First-principles data

We ran PBE on tetragonal perovskite barium titanate (under biaxial strain of +0.75% in the (001) plane) and found that its lowest zone-center optical phonon frequency (negative if imaginary) is -180.8 1/cm, its relative permittivity εr (electronic contribution, averaged over directions) is 5.915, its isotropically averaged refractive index n(λ → ∞) is 2.432 and its extraordinary minus ordinary refractive index is -0.211. In the lab, unstrained BaTiO3 (P4mm) shows a refractive index of 2.4 (average) and a size of the birefringence of 0.064 (single crystal, at 600 nm). In the lab, unstrained BaTiO3 (tetragonal perovskite, P4mm) shows an electronic permittivity of 5.3 (single crystal, ellipsometry).

We ran WC on PbZrSr2O6 [P4/mmm] and found that its lowest zone-center optical phonon frequency (negative if imaginary) is -180.7 1/cm.

We ran PET-OMat-S (machine-learned potential) on Pd4Ba2PGe3 [P4mm] and found that its lowest zone-center optical phonon frequency (negative if imaginary) is 59.19 1/cm.

We ran PBEsol on Zr2GeSiS2 [P-4m2] (under biaxial strain of +0.8% in the (001) plane) and found that its lowest zone-center optical phonon frequency (negative if imaginary) is 125.7 1/cm.

When high-temperature clinoenstatite (magnesium metasilicate) (+0.5% strain applied along the [100] axis) is calculated with PBE, the lowest zone-center optical phonon frequency (negative if imaginary) is 118.4 1/cm, the relative permittivity εr (electronic contribution, averaged over directions) is 2.780 and the isotropically averaged refractive index n(λ → ∞) is 1.667. Experiment gives unstrained MgSiO3 (Pbca) an electronic permittivity of 2.66 (along c, 60 K, polarised infrared reflectance). Experiment gives unstrained MgSiO3 (enstatite) a refractive index of 1.65 (approximate average index).

We ran PBEsol on Ag5PS4Cl2 [Amm2] ([001], [100] shear strain component = +3.38%) and found that its lowest zone-center optical phonon frequency (negative if imaginary) is 23.98 1/cm, its relative permittivity εr (electronic contribution, averaged over directions) is 7.000 and its isotropically averaged refractive index n(λ → ∞) is 2.646.

When AlSb (aluminum antimonide) (under uniaxial strain of -2.4% in the [110] direction, other dimensions fixed) is calculated with r²SCAN, the lowest zone-center optical phonon frequency (negative if imaginary) is 319.8 1/cm and the relative permittivity εr (electronic contribution, averaged over directions) is 10.09. In experiments on unstrained AlSb (F-43m), the electronic permittivity is 10.24 (300 K).

We ran PET-OMat-S (machine-learned potential) on MnNiF4 [Cmmm] and found that its lowest zone-center optical phonon frequency (negative if imaginary) is 55.79 1/cm.

When B2 AlPt (under biaxial strain of +0.75% in the (001) plane) is calculated with MEAM (force field), the lowest zone-center optical phonon frequency (negative if imaginary) is 348.2 1/cm.

When B2 nickel monoaluminide [Pm-3m] (under biaxial strain of -0.75% in the (001) plane) is calculated with PBEsol, the lowest zone-center optical phonon frequency (negative if imaginary) is 304.4 1/cm.

When Al3Ga3As2Sb4 [Cm] is calculated with PET-OMat-S (machine-learned potential), the lowest zone-center optical phonon frequency (negative if imaginary) is 41.52 1/cm.

When AlGa2AsSb2 [P3m1] is calculated with PET-OMat-S (machine-learned potential), the lowest zone-center optical phonon frequency (negative if imaginary) is 40.63 1/cm.